When monoclinic CuCd(SeO$_{3}$)$_{2}$ [#14] (at the r2SCAN geometry) is calculated with hybrid DFT (HSE06), the computed band gap is 4.06 eV.
When cubic LiBaF$_{3}$ [#221] is calculated with DFT (PBEsol), the static permittivity is 15.6. Measurements on it find a static permittivity of 11.71 (cubic).
When orthorhombic BaGd$_{2}$CuO$_{5}$ [#62] is calculated with RPBE, the volume is 15.0 Å³ per atom. As measured, BaGd2CuO5 (Pnma) has a volume of 14.16 Å³/atom (diffraction).
We ran LAK on alpha-Mn$_{3}$O$_{4}$ and found that its lattice constant a is 5.814 Å and its lattice constant c is 9.530 Å. Experimentally, Mn3O4 (I41/amd) has a = 5.75, c = 9.42 Å (tetragonal).